DFT results

DFT-PBEsol gives TiCdLiNaO4 (I-4) (under biaxial strain of -1.5% in the (001) plane) a volume of 13.2 Å³/atom. HISS gives NiAs-type NbS (P6_3/mmc) (under biaxial strain of +1.5% in the (10-10) plane) a volume of 15.4 Å³/atom. As measured, unstrained NbS (P63/mmc) has a volume of 15.42 Å³/atom (diffraction). OFR2 gives NiCu3Ag2 (P-3m1) a volume of 13.1 Å³/atom. MACE-MPA-0 (machine-learned potential) predicts that ZnAuSc2 (P4/mmm) has a volume of 19.3 Å³/atom. MACE-MPA-0 (machine-learned potential) predicts that Ba2PdPtGe6 (Amm2) has a volume of 22.4 Å³/atom. vdW-DF-cx predicts that CdSi (Cmcm) has a volume of 21.8 Å³/atom. hybrid DFT (HSE06) predicts that Pd8Al (I4/mmm) has a volume of 14.7 Å³/atom. DFT (r2SCAN) predicts that TaV2 (I4/mmm) has a volume of 14.9 Å³/atom. As measured, TaV2 (Fd-3m) has a volume of 15.29 Å³/atom (diffraction). DFT (r2SCAN) gives Hg3STe2 (Cmc2_1) a volume of 32.1 Å³/atom. DFT (LDA) gives Ga2CuRh (I-4m2) a volume of 13.0 Å³/atom. PET-OMat-S (machine-learned potential) predicts that Al2BeTe2Se2 (P1) has a volume of 26.1 Å³/atom. PET-OMat-S (machine-learned potential) predicts that CuBSSe (I2_12_12_1) has a volume of 15.6 Å³/atom. DFT-PBEsol predicts that ScAsO4 (P2_1/c) has a volume of 10.5 Å³/atom. DFT-PBEsol predicts that ZrY2P3 (I4/mmm) (under biaxial strain of -1% in the (001) plane) has a volume of 20.0 Å³/atom. AM05 predicts that ScZnCsF6 (P312) has a volume of 19.0 Å³/atom. hybrid DFT (HSE06) predicts that Sn4ZnSeTe4 (I4mm) has a volume of 29.8 Å³/atom.